DFT results

Formula & Symmetry & Case & Theory & Remark & Result & measured \\
\hline
Pb$_{3}$SeTe$_{2}$ & P$\bar{3}$m1 & neutral Pb on the Te site ($\mathrm{Pb_{Te}}$), pure-element reservoirs, 24-atom supercell & LDA & doubtful & ΔE$_{f}$ 2.05 eV & - \\
SiS2 & Pa-3 & - & PW91 & doubtful: it includes the strain energy of another functional's geometry & formation energy from the elements -0.12 eV/atom & SiS2 (Ibam): formation enthalpy -250 kJ/mol (298 K, thermochemical tables) \\
MgCdSn$_{2}$O$_{6}$ & R3 & - & WC & - & effective mass of electrons 0.22 m_e & - \\
LaCuOSe & P4/nmm & (100) surface, 8.0 Å film & PBEsol & - & electron affinity 2.26 eV & - \\